Simulation summary

- Mn2PAs (Pmc21): GGA-PBEsol volume per atom 13 A^3/atom
- Zn2MgSi3N6 (Cm): PBE+D3(BJ) volume per atom 11 A^3/atom
- R8 Si: GGA-PBEsol volume per atom 18 A^3/atom [experiment: Si (Fd-3m): volume 20.02 Å³/atom (diffraction)]
- TaInO2S2 (Cmmm): SevenNet-l3i5 (machine-learned potential) volume per atom 17 A^3/atom
- Sn4Ge3C (P-43m): GGA-PBEsol volume per atom 25 A^3/atom
- LaGeSi (I-4m2): SevenNet-l3i5 (machine-learned potential) volume per atom 23 A^3/atom
- Cd6Se3Te2S (Cm): GGA-PBEsol volume per atom 29 A^3/atom
- SnSiO4 (P-421m): PET-OMat-S (machine-learned potential) volume per atom 10 A^3/atom
- Zr2GeSi3O12 (P2): r²SCAN volume per atom 15 A^3/atom
- C49 TiSi2 (Cmcm): PET-MAD-S 1.6 (machine-learned potential) volume per atom 14 A^3/atom [experiment: TiSi2 (Fddd): volume 14.14 Å³/atom (diffraction)]
- zinc-blende BN: LDA volume per atom 6 A^3/atom [experiment: volume 5.91 Å³/atom (diffraction)]
- Mg3Si2GeP6 (P31m): GGA-PBEsol volume per atom 22 A^3/atom
- Al2NP (P3m1): r2SCAN+D3(BJ)-ATM volume per atom 15 A^3/atom
- NiSi (Pmmn): GGA-PBEsol volume per atom 11 A^3/atom [experiment: NiSi (Pnma): volume 12.15 Å³/atom (diffraction)]
- SbGaSe2Te (Cm): r2SCAN+D3(BJ) volume per atom 26 A^3/atom
- MoWSi4 (Cmmm): PET-MAD-S 1.6 (machine-learned potential) volume per atom 13 A^3/atom